Compound & Space group & Method & Remark & Highest zone-center phonon frequency [cm⁻¹] & lab value \\
\hline
RbCr$_{5}$S$_{8}$ & C2/m, #12 & r2SCAN & without LO-TO splitting & 376 & - \\
zinc rhodium oxide & Fd$\bar{3}$m, #227 & r2SCAN & without LO-TO splitting & 619 & - \\
lead sesquioxide & P2$_{1}$/c, #14 & r2SCAN & without LO-TO splitting & 565 & - \\
NaCdPO4 & Pnma & r2SCAN & without LO-TO splitting & 1113 & - \\
Rh2O3(II)-type iron(III) oxide & - & PBEsol+U & without LO-TO splitting & 635 & Fe2O3 (corundum-type alpha, R-3c): highest zone-centre phonon 614 cm⁻¹ (powder, Raman) \\
LiInGeO$_{4}$ & Pnma, #62 & r2SCAN & without LO-TO splitting & 839 & - \\
Sr$_{2}$CaNbO$_{6}$ & C2/m, #12 & r2SCAN & has imaginary modes; without LO-TO splitting & 745 & - \\
La2P3N7 & C2/c & r2SCAN & without LO-TO splitting & 1079 & - \\
BiInAl$_{2}$S$_{6}$ & C2/c, #15 & r2SCAN & without LO-TO splitting & 463 & - \\
Rb4PbO4 & P-1 & r2SCAN & without LO-TO splitting & 559 & - \\
CoGa2O4 & Imma & r²SCAN+U & without LO-TO splitting & 714 & - \\
AgAlP$_{2}$Se$_{6}$ & C2, #5 & r²SCAN+rVV10 & without LO-TO splitting & 481 & - \\
AgGaO(SO4) & C2/c & r2SCAN & has imaginary modes; without LO-TO splitting & 1102 & - \\
SrMg$_{2}$P$_{2}$ & P$\bar{3}$m1, #164 & r2SCAN & without LO-TO splitting & 312 & - \\
La3BiO3 & C2/m & r2SCAN & without LO-TO splitting & 457 & - \\
beta-nickel(II) hydroxide & - & r²SCAN+U+rVV10 & without LO-TO splitting & 3766 & highest zone-centre phonon 3634 cm⁻¹ (powder, FTIR spectroscopy) \\
SnGe$_{3}$ & P$\bar{4}$m2, #115 & r2SCAN & without LO-TO splitting & 263 & - \\
Cu$_{2}$AlSe$_{2}$S & Cc, #9 & r2SCAN & without LO-TO splitting & 403 & - \\
Sr$_{2}$In$_{2}$O$_{5}$ & C2/m, #12 & r2SCAN & without LO-TO splitting & 577 & - \\
BaMg$_{2}$Bi$_{2}$ & P$\bar{3}$m1, #164 & r²SCAN+rVV10 & without LO-TO splitting & 233 & - \\
SrP$_{2}$S$_{6}$ & C2/c, #15 & r²SCAN+rVV10 & without LO-TO splitting & 650 & - \\
C$_{7}$H$_{6}$N$_{4}$S & P$\bar{1}$, #2 & r²SCAN+rVV10 & without LO-TO splitting & 3137 & - \\
Ag$_{2}$InGaO$_{4}$ & P$\bar{3}$m1, #164 & r2SCAN & without LO-TO splitting & 670 & - \\
alpha-calcium pentafluoroaluminate & - & r2SCAN & without LO-TO splitting & 698 & - \\